Simulation summary

formula & space group & case & theory & remark & result & experiment \\
\hline
In5PAs4 & I-4m2 & (100) surface, 6.4 Å film & PBEsol & - & calculated minimum vertical band gap 0.890 eV & - \\
Al$_5$GaN$_6$ & Cm & C on the N site (site 2 of 6), 1/18 substitution & r2SCAN+D3(BJ)-ATM & doubtful: it includes the strain energy of another functional's geometry & substitutional energy 4.78 eV & - \\
In$_2$O$_7$Si$_2$ & C2/m & - & HSE06 & - & calculated largest gap near E$_F$ 5.066 eV; calculated E$_{LUMO}$ − E$_{HOMO}$ 5.066 eV & - \\
Al$_2$AsP & Cm & (010) surface plane, slab thickness = 6.0 Å & PET-OMAD-S (machine-learned potential) & - & γ$_{surf}$ 0.93 J m⁻² & - \\
AlCuNi & Imm2 & neutral Al-on-Cu antisite, supercell of 27 atoms & PBE & - & mean radial displacement of the defect's first coordination shell (positive outward) 0.011 Å; greatest distance moved by any host atom 0.172 Å & - \\
Hf$_2$Se$_6$V & C2/m & ultrathin sheet, layer count 1 & LDA & - & workfunction 5.62 eV & - \\
CaMnSn & P4/nmm & (100) surface, 8.9 Å film & r2SCAN & not the ground state & workfunction 3.33 eV & - \\
Al$_2$Cu & C2/m & (100) surface plane, slab thickness = 6.7 Å & PBE & - & average nearest-neighbor distance 2.648 Å; vertical distance between the film's topmost and bottommost nuclei 4.745 Å; shortest interatomic contact 2.631 Å & - \\
Ni2SiO4 & Fd-3m & In substituting for Si, 1 in 4 & PBEsol & - & total spin magnetic moment of the cell 15.03 μB; maximum atom-resolved spin moment 1.518 μB & - \\
wurtzite GaN & P63mc & neutral Cu interstitial, 36-atom cell, Ga-rich & PBEsol & doubtful: it includes the strain energy of another functional's geometry & formation enthalpy 5.30 eV & - \\
alpha-cristobalite SiO2 & P43212 & (100) surface, 12.6 Å film & r2SCAN & - & γ$_{surf}$ 2.20 J m⁻² & SiO2 (phase not stated): mean surface energy 0.307 J/m² (silica) \\
B20 GeRu & - & (001) surface plane, slab thickness = 4.8 Å & PBEsol & - & average nearest-neighbor distance 2.393 Å; vertical distance between the film's topmost and bottommost nuclei 3.077 Å; shortest interatomic contact 2.393 Å & - \\
GeSeSn$_2$Te$_2$ & P3m1 & - & r2SCAN & - & effective mass of electrons 0.26 m_e & - \\
GeSi$_{11}$ & P3m1 & Bi on the Ge site, 1/4 substitution & SCAN & - & calculated E$_{LUMO}$ − E$_{HOMO}$ 0.000 eV & - \\
Hf$_2$N$_6$Ta$_3$Zr & P3m1 & - & PET-MAD-S 1.6 (machine-learned potential) & - & Voigt–Reuss–Hill shear modulus 183.4 GPa; Hill Young's modulus E$_H$ 441.1 GPa; elastic stiffness c11 499.5 GPa; elastic stiffness c12 144.5 GPa; elastic stiffness c13 100.3 GPa; elastic stiffness c33 533.9 GPa & - \\
CaO$_4$Se & I4$_1$/a & N on the O site, 1/16 substitution & PBE & doubtful: it includes the strain energy of another functional's geometry & substitutional energy 4.21 eV & - \\
monoclinic CoGe & C2/m & (100) surface, 11.6 Å film & MACE-MPA-0 (machine-learned potential) & - & γ$_{surf}$ 1.71 J m⁻² & - \\
Ga2AlAs3 & Imm2 & (010) surface, 12.1 Å film & MS2 & - & EA 4.23 eV & - \\
C49-Si$_2$Ti & - & - & LDA & - & electronic DOS in a window of about ±0.4 eV centered on the Fermi energy 0.272 states/eV per atom & - \\
PbO & P4/nmm & sheet, 2 layers & r2SCAN+rVV10 & - & EA 2.22 eV & - \\
rock-salt NTi & - & (001) surface plane, slab thickness = 18.9 Å & PBEsol & - & workfunction 2.96 eV & NTi (Fm-3m): work function 4.7 eV \\
O$_3$SnZn & C2/m & - & PBEsol & doubtful & static dielectric constant ε$_0$ 14.4 & - \\
Co$_3$Ir$_2$ & Immm & (001) surface plane, slab thickness = 6.5 Å & r2SCAN & doubtful: it includes the strain energy of another functional's geometry & γ$_{surf}$ 2.71 J m⁻² & - \\
β-GaS & - & neutral Ga-on-S antisite, supercell of 32 atoms & PBE+D3 & doubtful: the moment doesn't fit the electron count, so bands are partly filled on this k-mesh & total spin magnetic moment of the cell 0.556 μB; maximum atom-resolved spin moment 0.085 μB & - \\
HgS$_2$Zn & R3m & (11-20) surface plane, slab thickness = 5.9 Å & HSE06@PBE & - & EA 4.02 eV & - \\
Hf2MoSiC4 & P3m1 & Ti substituting for Hf (site 1 of 2), 1 in 8 & r2SCAN & doubtful: it includes the strain energy of another functional's geometry & substitutional energy 0.23 eV & - \\
CsNaF2 & R-3m & - & PBE & - & wavenumber of the lowest-lying optical phonon at the Brillouin zone centre (negative if imaginary) 67.05 1/cm; mean clamped-ion dielectric constant 2.235; isotropically averaged refractive index n(λ → ∞) 1.495; linear birefringence (e-ray index minus o-ray index) -0.026 & - \\
Sn2GeSi & Cm & - & vdW-DF-C09 & - & average volume per atom 28.5 Å3/atom & - \\
AlAs$_2$In$_2$Sb & Imm2 & (010) surface plane, slab thickness = 4.3 Å & r2SCAN & - & EA 3.62 eV & - \\
GeIrRuSi & P4mm & (110) surface plane, slab thickness = 4.1 Å & SevenNet-0 (machine-learned potential) & - & γ$_{surf}$ 1.22 J m⁻² & - \\
Si$_4$TiV & F222 & (110) surface plane, slab thickness = 8.1 Å & PBEsol & - & workfunction 4.20 eV & - \\
ZB InP & - & - & PET-OMat-S (machine-learned potential) & - & Voigt–Reuss–Hill shear modulus 30.69 GPa; Hill Young's modulus E$_H$ 78.30 GPa; elastic stiffness c11 84.84 GPa; elastic stiffness c12 44.77 GPa; elastic stiffness c44 40.86 GPa; Poisson's ratio (Hill) 0.276 & shear modulus 36.5 GPa (zincblende, isotropic polycrystal average), Young's modulus 89 GPa, C11 102.2 GPa (zinc blende, 300 K), C12 56.1 GPa, C44 46 GPa (cubic ZnS structure), Poisson's ratio 0.36 \\